{"compound": "V3Re2Al", "space_group": "P4/mmm", "method": "r2SCAN", "density of states within about 0.2 eV of the Fermi energy [states/eV per atom]": 0.569, "spin polarization near the Fermi level [%]": 61.28, "largest atomic spin magnetic moment [μ_B]": 1.015}
{"compound": "ordered InSe₀.₇₅S₀.₂₅", "space_group": "P3m1", "method": "rev-vdW-DF2", "V/N [Å^3/atom]": 29}
{"compound": "Ba3Ta2CrO9", "space_group": "P-3m1", "system": "+1% uniaxial strain along [0001]", "method": "HSE06", "density of states within about 0.4 eV of the Fermi energy [states/eV per atom]": 0.107, "spin polarization near the Fermi level [%]": -90.06, "largest atomic spin magnetic moment [μ_B]": 2.449}
{"compound": "C₄H₅IN₂O", "space_group": "P1̄", "system": "-1.5% biaxial strain in the (010) plane", "method": "HSE06+D3", "unit-cell parameter a [Å]": 6.167, "b-axis length [Å]": 7.375, "cell length c [Å]": 7.633, "calculated density [g/cm^3]": 2.376, "average nearest-neighbor distance [Å]": 1.239, "shortest bond length from O to its first coordination sphere [Å]": 1.341, "measured": "C4H5IN2O (P-1): a = 6.526, b = 7.349, c = 7.64 Å (single crystal, 293 K, single-crystal diffraction, on the paper's own axes)"}
{"compound": "PbGe₁₄Si", "space_group": "P3m1", "system": "at 1 GPa", "method": "PBEsol", "V/N [Å^3/atom]": 23}
{"compound": "HfTi₂Cr₂N₅", "space_group": "R3m", "system": "+1.6% biaxial strain in the (0001) plane", "method": "PET-OMat-S (machine-learned potential)", "E_strain [meV/atom]": 7.293, "mean in-plane normal stress in the tension-positive convention [GPa]": 7.277}
{"compound": "Co₃Ni", "space_group": "I4/mmm", "system": "+2% uniaxial strain along [110]", "method": "PBEsol", "net magnetic moment μ [μ_B/atom]": 1.4}
{"compound": "C11b Cr2Al", "space_group": "I4/mmm", "system": "at 4 GPa", "method": "HLE17", "computed band gap [eV]": 0.0}
{"compound": "L21 TaCo₂Al", "method": "PBEsol+DMFT", "largest long-lived d-shell local moment in the paramagnetic state [μ_B]": 0.482, "highest instantaneous on-site magnetic moment of the d electrons [μ_B]": 1.450, "effective mass enhancement": 1.860}
{"compound": "tungsten(IV) selenide", "space_group": "R3̄m", "method": "vdW-DF2", "computed band gap [eV]": 0.0, "measured": "WSe2 (layered bulk crystal, P63/mmc): band gap 1.32 eV (scanning tunnelling spectroscopy)"}
{"compound": "V₂PdPtGe₂", "space_group": "Pmc2₁", "method": "r2SCAN", "remark": "not the ground state", "net magnetic moment μ [μ_B/atom]": 0.5}
{"compound": "Cu₄ScInAl₂S₄Se₄", "space_group": "C2", "method": "r2SCAN", "shortest bond length from Al to its first coordination sphere [Å]": 2.274, "maximum first-shell bond length around aluminum [Å]": 2.398}
{"compound": "Gd2CrO6", "space_group": "I-42m", "method": "r2SCAN", "ΔEf [eV atom⁻¹]": -2.9}
{"compound": "ordered Cd₀.₆Hg₀.₄Te", "space_group": "Imm2", "method": "evGW@r²SCAN", "computed direct band gap [eV]": 0.781}
{"compound": "RbLiCuAs", "space_group": "P2₁/m", "system": "+3% biaxial strain in the (001) plane", "method": "r2SCAN", "electron effective mass [m0]": 0.34}
{"compound": "GeMnSe₄", "space_group": "C2/m", "method": "optPBE-vdW", "net magnetic moment μ [μ_B/atom]": 0.4}
{"compound": "FePt₂Ge", "space_group": "Fm3̄m", "method": "SevenNet-0 (machine-learned potential)", "V/N [Å^3/atom]": 15}
{"compound": "LaPb₂", "space_group": "Cmmm", "method": "r²SCAN-L", "remark": "doubtful: it includes the strain energy of another functional's geometry", "ΔEf [eV atom⁻¹]": -0.6, "measured": "LaPb2 (phase not stated): formation enthalpy -180.8 kJ/mol (direct isoperibol calorimetry)"}
{"compound": "CH₃Cl", "space_group": "P2₁/c", "method": "HSE06+D3(BJ)", "remark": "doubtful: the cells may differ in a second way, such as a distortion that only some of them made, so their differences needn't come from the stated change", "electron effective mass [m0]": 2.37}
{"compound": "CaAl2Te4", "space_group": "I422", "method": "B1WC", "computed band gap [eV]": 2.2}
{"compound": "CrFe5Al2", "space_group": "I4/mmm", "method": "PBEsol", "density of states within about 0.2 eV of the Fermi energy [states/eV per atom]": 0.894, "spin polarization near the Fermi level [%]": 40.03, "arithmetic mean of the Voigt and Reuss shear moduli [GPa]": 116.2, "polycrystalline Young's modulus (Hill) [GPa]": 296.8, "elastic constant C11 [GPa]": 399.2, "elastic constant C12 [GPa]": 81.33}
{"compound": "Sn₂Ge₂SeSTe₂", "space_group": "Pm", "method": "HSE06", "unit-cell parameter a [Å]": 7.208, "b-axis length [Å]": 4.162, "cell length c [Å]": 7.645, "calculated density [g/cm^3]": 5.713, "average nearest-neighbor distance [Å]": 2.772, "lattice parameter β (conventional cell) [°]": 108.4}
{"compound": "Fe₅Ru₄Si₃", "space_group": "Imm2", "method": "HSE06", "net magnetic moment μ [μ_B/atom]": 1.3}
{"compound": "CoNiCu₄Al₄", "space_group": "Cm", "system": "at 1.5 GPa", "method": "LDA", "density of states within about 0.2 eV of the Fermi energy [states/eV per atom]": 0.515}
{"compound": "Sn₃Ge₂Si", "space_group": "P3m1", "method": "MS-PBEl", "computed band gap [eV]": 0.0}
{"compound": "CuGeSe₂", "space_group": "R3̄m", "system": "on the lattice of SnGeSe2", "method": "r2SCAN", "average nearest-neighbor distance [Å]": 2.593, "mean Cu-site bond distance (CN = 6) [Å]": 2.446}
{"compound": "LaNiRuAl₂", "space_group": "P4/nmm", "method": "PET-OMat-S (machine-learned potential)", "wavenumber of the lowest-lying optical phonon at the Brillouin zone centre (negative if imaginary) [cm⁻¹]": 51.20}
{"compound": "LaYbSe₂S", "space_group": "Cmc2₁", "system": "+2.25% uniaxial strain along [010]", "method": "HSE06", "remark": "4f levels left out", "computed direct band gap [eV]": 1.741, "E_strain [meV/atom]": 2.510, "tension-positive uniaxial stress [GPa]": 1.447}
{"compound": "Sr₆N₂BiAs", "space_group": "Fm3̄m", "method": "PET-OMAD-S+D3(BJ) (machine-learned potential)", "remark": "without LO-TO splitting", "top zone-centre optical mode [cm⁻¹]": 453}
{"compound": "PbO", "space_group": "Amm2", "method": "r²SCAN-L", "V/N [Å^3/atom]": 25, "measured": "PbO (P4/nmm): volume 19.64 Å³/atom (2 K, diffraction)"}
{"compound": "MoCo₄Al₅", "space_group": "P4/mmm", "system": "+1.2% biaxial strain in the (001) plane", "method": "HSE03", "computed band gap [eV]": 0.0}
{"compound": "A7 elemental phosphorus", "method": "N12", "density of states within about 0.2 eV of the Fermi energy [states/eV per atom]": 0.152, "⟨vF⟩ [10⁵ m/s]": 6.428}